LAK predicts that Ti2Pt2NiCuAl2 (P-4m2) has a volume of 14 Å³/atom. DFT (LDA) predicts that InGaAl2N3Sb (Pm) has a volume of 16 Å³/atom. DFT (r2SCAN) gives Pd2Cl5F3 (Cm) a volume of 19 Å³/atom. DFT (LDA) gives HgSiS (Pmn21) a volume of 20 Å³/atom. r2SCAN+SOC predicts that Ga4CdP4Se (R3m, #160) (-0.5% uniaxial strain along [0001]) has a volume of 22 Å³/atom. MACE-MPA-0 (machine-learned potential) gives MoMg2O5 (Cmcm, #63) a volume of 12 Å³/atom. HISS+SOC gives PtRuHfSc (F-43m, #216) a volume of 17 Å³/atom. MEAM (force field) gives L12 Pd3Ti (-1.5% uniaxial strain along [111]) a volume of 15 Å³/atom. When unstrained Pd3Ti (Pm-3m) is measured, the volume is 13.94 Å³/atom (diffraction). DFT-PBEsol predicts that Ag3Mg2Ba (P6/mmm, #191) has a volume of 23 Å³/atom. DFT-PBEsol predicts that Au2InSb (Pm, #6) (+1.5% uniaxial strain along [010]) has a volume of 21 Å³/atom. DFT-PBEsol gives Al3InSc2N6 (P-3m1, #164) (+1.6% biaxial strain in the (0001) plane) a volume of 10 Å³/atom. DFT (r2SCAN) gives Zn3BeS2Se2 (Cmm2, #35) a volume of 20 Å³/atom.